How well do first-principles methods describe NaCeP2Se6 (P21/c)?

### Volume
| source | value | notes |
|---|---|---|
| DFT-LDA | 23.61 Å³/atom | calculated |
| BEEF-vdW | 26.85 Å³/atom | calculated |
| PBE0 | 26.47 Å³/atom | calculated |
| DFT (PBE) | 26.63 Å³/atom | calculated |
| r2SCAN meta-GGA | 25.99 Å³/atom | calculated |
| optB86b-vdW | 25.19 Å³/atom | calculated |
| r²SCANh | 26.17 Å³/atom | calculated |
| RPBE | 28.64 Å³/atom | calculated |
| DFT (PBEsol) | 24.74 Å³/atom | calculated |
| optB88-vdW | 25.7 Å³/atom | calculated |
| HSE06 hybrid DFT | 26.54 Å³/atom | calculated |
| vdW-DF3-opt2 | 25 Å³/atom | calculated |
| revPBE | 28.24 Å³/atom | calculated |
| SCAN | 25.74 Å³/atom | calculated |
| measured | 25.52 Å³/atom | 293 K, diffraction |